First-principles data

Within LDA, In4Ga4AsP7 (Pm) (remark: doubtful: it includes the strain energy of another functional's geometry) is found to have a heat of formation of -0.28 eV/atom. Within PBEsol, Ti2Ni2GeSi (Pmn21) (remark: doubtful: it includes the strain energy of another functional's geometry) is found to have a heat of formation of -0.82 eV/atom. Within MACE-MPA-0+D3(BJ) (machine-learned potential), HfTiO4 (P21/m) (remark: doubtful) is found to have a heat of formation of -3.36 eV/atom. When HfTiO4 (orthorhombic alpha-PbO2 type, disordered, Pbcn) is measured, the formation enthalpy is -2034 kJ/mol (powder, 298 K, oxide-melt solution calorimetry with tabulated oxide enthalpies). Rh2SbSe8 (P-1) was studied in PBE, where its heat of formation equals -0.21 eV/atom. WMoSe2Te2 (P-6m2) was studied in rev-vdW-DF2, where its heat of formation equals -0.34 eV/atom. LiCuTi4S8 (F-43m) was studied in PBEsol, where its heat of formation equals -1.33 eV/atom. A free-standing 2D crystal of TaMo3S8 was studied in PBEsol, where its heat of formation equals -1.00 eV/atom. Ag2AlGaTe4 (I-4) was studied in PBE, where its heat of formation equals -0.32 eV/atom. W2CrMoO12 (Cm) was studied in r²SCAN+rVV10, where its heat of formation equals -2.03 eV/atom. Within PBEsol, CoNiB (Ima2) is found to have a heat of formation of -0.30 eV/atom. Within PBE+D3(BJ), a free-standing 2D crystal of BiSb3STe5 (Cm) (1-layer) is found to have a heat of formation of 0.07 eV/atom. A free-standing 2D crystal of ordered GaTe0.75Se0.25 was studied in PBEsol, where its heat of formation equals -0.34 eV/atom.